Compound; Space group; System; Theory; Remark; Result; measured
Ga5As2Sb3; I-4m2, #119; -; HISS+SOC; -; calculated band gap 0.9 eV; -
CuCo5; P-62m, #189; -; PBEsol; -; "v_t (polycrystal) 3.426 km s⁻¹; elastic Debye temperature θ_D 519.6 K"; -
NaSrZnBi; F-43m, #216; keeping the NaSrHgBi lattice; LDA; without LO-TO splitting; top zone-centre optical mode 147 cm-1; -
BaSrSbF; P4/nmm, #129; -; PBEsol; doubtful; "direction-averaged optical dielectric constant 6.989; directionally averaged long-wavelength refractive index 2.644"; -
CsSnFBr2; P21/m, #11; -; PBEsol; -; "Voigt–Reuss–Hill shear modulus 8.00 GPa; VRH-averaged elastic modulus E 20.43 GPa; Poisson's ratio ν_H in the Hill approximation 0.278; v_L (polycrystal) 2.349 km s⁻¹; v_t (polycrystal) 1.303 km s⁻¹; elastic Debye temperature θ_D 138.5 K"; -
Ti3Pt2Ga; P4/mmm, #123; -; LDA; without LO-TO splitting; top zone-centre optical mode 301 cm-1; -
SrNiTeO6; P312, #149; -; MACE-MPA-0 (machine-learned potential); -; atomic volume 14 Å3/atom; -
ScMoN3; Ama2; -; HSE06; -; formation enthalpy -0.8 eV/atom; -
Cd4HgSe5; I-4m2, #119; -; PBEsol; -; "elastic stiffness constant C44 22.22 GPa; Poisson's ratio ν_H in the Hill approximation 0.366; v_L (polycrystal) 3.428 km s⁻¹; v_t (polycrystal) 1.574 km s⁻¹; elastic Debye temperature θ_D 173.4 K"; -
L12 Ni3Sn; Pm-3m, #221; -; WC; -; "DOS within ~0.2 eV of E_F 0.695 states/eV per atom; average Fermi velocity 1.468 10⁵ m/s"; -
FePd3Al4; P4/mmm, #123; -; HSE06; -; bulk modulus B 174 GPa; -
PtAg3; Pm-3m, #221; -1% strain applied along the [001] axis; HISS; -; frequency of the lowest Γ-point optical mode (negative values denote imaginary frequencies) 111.0 cm-1; -
YInO3; R3c, #161; -; HSEsol; -; "v_t (polycrystal) 3.207 km s⁻¹; elastic Debye temperature θ_D 452.7 K"; -
Mg7Se3Te4; R3m, #160; -; PBEsol; -; hole effective mass m_h* harmonically averaged over directions 0.529 m0; -
4H-GaSe; -; +2% [11-20] uniaxial strain, lateral dimensions fixed; TASK; -; calculated direct band gap 2.053 eV; GaSe (P63mc): band gap 2.3 eV (film, 3 layers, 77 K, scanning tunnelling spectroscopy)
ZrCoGe2; P4/nmm, #129; -; PBEsol; -; intrinsic resistivity at 300 K 21 micro-ohm cm; -